Computed values

We ran DFT (r2SCAN) on Mn₃Fe₂Ni (P3m1, No. 156) and found that its N(E) within ~0.2 eV of EF is 0.850 states/eV per atom, its DOS spin polarization near EF is -62.58 %, its shear modulus (VRH average) is 38.83 GPa, its aggregate Young's modulus Y (VRH) is 103.4 GPa, its elastic stiffness coefficient c11 is 203.1 GPa and its elastic stiffness coefficient c12 is 59.72 GPa.
We ran r2SCAN+D3(BJ) on AlB₃N₄ (Imm2, No. 44) and found that its lattice parameter along the a axis is 2.631 angstrom, its lattice parameter b is 13.36 angstrom, its unit-cell edge length c is 4.689 angstrom, its mass density is 2.326 g/cm3 and its nearest-neighbor distance averaged over all atoms is 1.495 angstrom.
We ran DFT (r2SCAN) on Ta₃W₁₃ (Amm2, No. 38) (+2% [010] uniaxial strain, lateral dimensions fixed) and found that its N(E) within ~0.4 eV of EF is 0.366 states/eV per atom, its ΔE vs. the undeformed cell is 9.114 meV atom⁻¹ and its uniaxial tensile stress (negative in compression) is 8.962 GPa.
When Mo₃Ru₃AgAl (Pmm2, No. 25) (sheared by +4.5% between the [010] and [001] axes) is calculated with DFT (r2SCAN), the N(E) within ~0.2 eV of EF is 0.890 states/eV per atom, the ΔE vs. the undeformed cell is 4.418 meV atom⁻¹ and the τ is 2.079 GPa.
When Ti₆SiC₂F₆ (P-31m, No. 162) is calculated with PBEsol+DMFT, the highest long-lived on-site d-electron moment in the paramagnetic (PM) phase is 0.096 μB, the largest equal-time local magnetic moment of any d shell is 1.498 μB and the quasiparticle mass renormalization is 1.220.
Experiment gives UAsTe (I4/mmm) a saturation moment per atom of 0.43 μB (magnetization). We ran MVS on UAsTe (P4/nmm, No. 129) and found that its magnetic moment per atom is 0.79 Bohr magnetons per atom.
We ran DFT (PBEsol) on Li₂NbVS₄ (P-6m2, No. 187) and found that its B0 is 88 GPa.
We ran PET-OMAD-S (machine-learned potential) on VW₄Si₃ (I4/mcm, No. 140) (remark: without LO-TO splitting) and found that its ω_max(Γ) is 525 cm^-1.